First-principles data

Ti2W7 (space group P-3m1), +2.4% uniaxial strain along [1-100]
functional: DFT (PBEsol)
volume: 15.7 Å³/atom

1T-NbTe2
functional: hybrid DFT (HSE06)
calculated band gap: 0.00 eV
measured: NbTe2 (phase not stated): band gap 0 eV (metallic, no gap)

trigonal strontium magnesium iron oxide Sr3MgFe2O9 (space group P3m1, trigonal)
functional: DFT (PBEsol)
calculated minimum direct band gap: 0.625 eV

HfVTi3S10 (space group P3m1)
functional: HSE06+D3(BJ)
magnetic moment per atom: 0.07 Bohr magnetons per atom

NiAs-type CrTe (space group P63/mmc)
functional: DFT (LDA)
DOS near E_F (about ±0.2 eV): 0.763 states/eV per atom
mean Fermi speed: 3.450 10⁵ m/s
spin polarization P close to the Fermi level: -1.47 %
maximum spin magnetic moment on a single atom: 2.547 Bohr magnetons
magnetocrystalline anisotropy energy (positive for an easy axis): -0.213 meV per atom
magnetocrystalline anisotropy energy density (positive for an easy axis): -1.782 MJ/m³
measured: ordered moment 2.45 μB (NiAs type, for Cr), magnetic anisotropy constant -0.15 MJ/m³ (hexagonal, 283 K, K1)

Bi3S4 (space group R-3m), -1.6% biaxial strain in the (0001) plane
functional: DFT (LDA)
calculated band gap: 0.00 eV

tetragonal AgIn3P2Se2 (space group P-4m2, tetragonal)
functional: SG4
calculated band gap: 0.00 eV

tetragonal lead zinc fluoride Pb2ZnF6 (space group I4/mmm, tetragonal), same cell size and shape as Ba2ZnF6
functional: DFT (r2SCAN)
median photon energy of the optical transitions: 8.275 eV

SnNb2O6 (space group C2/c), -2.4% uniaxial strain along [100]
functional: DFT (r2SCAN)
volume: 12.9 Å³/atom
measured: unstrained SnNb2O6 (C2/c): volume 12.87 Å³/atom (diffraction)

orthorhombic ordered ZrTa0.5Nb0.5Ge (space group Immm, orthorhombic), under biaxial strain of +1.2% in the (001) plane
functional: PET-OMAD-S (machine-learned potential)
strain-induced change in total energy: 4.247 meV per atom
mean in-plane stress (negative in compression): 3.007 GPa

trigonal indium gallium aluminum nitride InGaAlN3 (space group P3m1, trigonal)
functional: DFT (PBEsol)
remark: doubtful
ε_∞ (isotropic average): 6.799
n_avg (long-wavelength limit, mean over directions): 2.607

orthorhombic potassium gallium telluride KGaTe2 (space group Cccm, orthorhombic)
functional: DFT (PBEsol)
calculated band gap: 0.77 eV

monoclinic Fe-Pt-Mn compound Fe2Pt3Mn2 (space group C2/m, monoclinic)
functional: hybrid DFT (HSE06)
remark: not the ground state
volume: 14.9 Å³/atom

orthorhombic Ba-Ca-Sn compound BaCa2Sn (space group Cmcm, orthorhombic)
functional: DFT (r2SCAN)
longest Ca bond length in the first coordination shell: 3.275 Å

Ga5N3P2 (space group R3m), +3% biaxial strain in the (0001) plane
functional: SevenNet-l3i5 (machine-learned potential)
volume: 15.7 Å³/atom

hexagonal uranium iron boride UFe3B2 (space group P6/mmm, hexagonal)
functional: DFT (r2SCAN)
lowest q = 0 optical phonon frequency ν_opt (minus sign if imaginary): -54.64 cm^-1

Ca4MgCdP2As2 (space group Cm), +1% biaxial strain in the (001) plane
functional: hybrid DFT (HSE06)
calculated minimum direct band gap: 2.050 eV
strain-induced change in total energy: 1.524 meV per atom
mean in-plane stress (negative in compression): 1.046 GPa

inverse perovskite Sc3InN, 3 GPa
functional: HSEsol
calculated band gap: 0.00 eV

monoclinic In3Al3Se2Te4 (space group Cm, monoclinic), under biaxial strain of -1% in the (001) plane
functional: rev-vdW-DF2
strain-induced change in total energy: 1.137 meV per atom
mean in-plane stress (negative in compression): -0.567 GPa

monoclinic Ag-Al compound Ag3Al5 (space group Cm, monoclinic)
functional: DFT (LDA)
DOS near E_F (about ±0.2 eV): 0.264 states/eV per atom

orthorhombic Fe-Pt-Pd-Ni compound Fe3PtPd2Ni2 (space group Amm2, orthorhombic), under biaxial strain of +0.5% in the (010) plane
functional: DFT (PBEsol)
magnetic moment per atom: 1.35 Bohr magnetons per atom

C4N5S3 (space group P-1), at 1 GPa
functional: DFT (r2SCAN)
calculated band gap: 0.00 eV

trigonal indium manganese vanadium fluoride InMnVF6 (space group P312, trigonal), -1.2% [11-20] uniaxial strain
functional: MACE-MPA-0 (machine-learned potential)
strain-induced change in total energy: 0.332 meV per atom
tension-positive uniaxial stress: -0.479 GPa

cubic magnesium lead selenide MgPb3Se4 (space group P-43m, cubic)
functional: DFT (r2SCAN)
volume: 36.1 Å³/atom